With HSE06, we obtain for magnesium metastannate in #63 a volume per atom of 11 Å3/atom. With OFR2, we obtain for hafnium zirconium titanium nitride (Hf$_2$ZrTiN$_2$) in #38 a volume per atom of 15 Å3/atom. With r²SCAN, we obtain for Rb$_2$HOBr in #11 (under uniaxial strain of +0.5% in the [001] direction) a volume per atom of 26 Å3/atom. With r2SCAN+SOC, we obtain for Nb2N in P42/mnm a volume per atom of 14 Å3/atom. Calculations on GaBrI$_2$ in #2 with SevenNet-0+D3(BJ) (machine-learned potential) yield a volume per atom of 38 Å3/atom. With HSE06, we obtain for KBC in #194 a volume per atom of 11 Å3/atom. Calculations on Li$_6$AsP in #187 with PET-OMAD-S (machine-learned potential) yield a volume per atom of 15 Å3/atom. With r2SCAN+D3(BJ)-ATM+SOC, we obtain for Zn$_2$MgSeTe$_2$ in #44 a volume per atom of 28 Å3/atom. Calculations on Sc8LiMg3 in Cm with SevenNet-l3i5 (machine-learned potential) yield a volume per atom of 24 Å3/atom. With PET-OMat-S (machine-learned potential), we obtain for cesium sodium tantalum selenide (Cs$_2$NaTaSe$_4$) in #121 a volume per atom of 37 Å3/atom. With PBEsol, we obtain for KCN in Cc a volume per atom of 22 Å3/atom. Calculations on AlGa$_2$P$_2$As in #119 with GFN1-xTB (tight binding) yield a volume per atom of 22 Å3/atom. Calculations on copper oxide (Cu$_3$O) in #162 (at 3 GPa) with HISS yield a volume per atom of 11 Å3/atom. Calculations on B19 TiPt in Pmma with r²SCAN yield a volume per atom of 15 Å3/atom. As measured, TiPt (Pm-3m) has a volume of 16.26 Å³/atom (diffraction). Calculations on RbCdSbBr2Cl4 in No. 5 with r²SCAN yield a volume per atom of 35 Å3/atom. Calculations on MgCa$_2$BaSi$_2$O$_8$ in #147 with r²SCAN yield a volume per atom of 12 Å3/atom. Experiment gives MgCa2BaSi2O8 (P-3) a volume of 12.38 Å³/atom (diffraction).